Calculated properties

PBEsol predicts that wurtzite gallium mononitride (uniaxial strain ε = -2.4% along [1-100]) has a volume of 11.2 Å^3/atom. When unstrained GaN (P63mc) is measured, the volume is 11.52 Å³/atom (diffraction). r²SCAN gives Mg2Cd2SSe2Te in Amm2 a volume of 28.2 Å^3/atom. PET-MAD-S 1.6 (machine-learned potential) gives ordered GaP0.4Sb0.6 in R3m, #160 a volume of 25.3 Å^3/atom. MACE-MPA-0 (machine-learned potential) gives CoNi5 in P4/mmm, #123 (uniaxial strain ε = -0.8% along [110]) a volume of 10.9 Å^3/atom. PBEsol predicts that Cs3PS3 in R3m, #160 has a volume of 32.5 Å^3/atom. r2SCAN+rVV10 gives ordered TiPtNiIn0.5Al0.5 in P-4m2, #115 (uniaxial strain ε = +0.5% along [001]) a volume of 14.5 Å^3/atom. optB88-vdW gives ZrSn2S4Se2 in P3m1, #156 (uniaxial strain ε = -3% along [11-20]) a volume of 24.2 Å^3/atom. PET-OMat-S (machine-learned potential) predicts that ordered Cd0.25Mg0.25Zn0.5Te in I-4, #82 has a volume of 32.4 Å^3/atom. SevenNet-l3i5 (machine-learned potential) predicts that AlGa3C2O2 in Fmm2 has a volume of 12.3 Å^3/atom. r2SCAN+rVV10 predicts that SrAl2Ga2S7 in P-1, #2 has a volume of 24.1 Å^3/atom. MACE-MPA-0 (machine-learned potential) predicts that MgNi2B2 in I4/mmm, #139 has a volume of 9.8 Å^3/atom. SevenNet-0+D3(BJ) (machine-learned potential) gives BaRhSbO6 in P312 a volume of 15.6 Å^3/atom. HSE06 gives B4P2BiSb in P-4m2, #115 a volume of 14.9 Å^3/atom. r²SCAN predicts that ordered PbSbO2I0.5Br0.5 in Pm, #6 has a volume of 24.0 Å^3/atom. r²SCAN gives PdNiGe in P4/nmm (+1.5% biaxial strain in the (110) plane) a volume of 13.7 Å^3/atom. TM predicts that columbium in Pm-3n, #223 has a volume of 18.3 Å^3/atom. In experiments on Nb (Im-3m), the volume is 18.56 Å³/atom (diffraction). MS1 gives BC8 elemental silicon (+1% isotropic strain within the (111) plane) a volume of 18.6 Å^3/atom. In the lab, unstrained Si (Ia-3) shows a volume of 18.26 Å³/atom (diffraction). r²SCAN gives In2Sb in P63/mmc a volume of 27.2 Å^3/atom. vdW-DF3-opt2 predicts that A-lanthanum(III) oxide has a volume of 16.3 Å^3/atom. In experiments on La2O3 (Ia-3), the volume is 18.62 Å³/atom (diffraction). SevenNet-0 (machine-learned potential) gives RuRh3Sn8 in P422, #89 a volume of 20.3 Å^3/atom. N12 gives ordered ZnS0.4Te0.6 in Imm2, #44 a volume of 24.3 Å^3/atom. r²SCAN gives Hg3S2Te in R3m, #160 a volume of 29.1 Å^3/atom. r²SCAN gives Ca2NiP in Amm2, #38 a volume of 21.6 Å^3/atom. rev-vdW-DF2 predicts that WSTe in R3m, #160 has a volume of 21.5 Å^3/atom.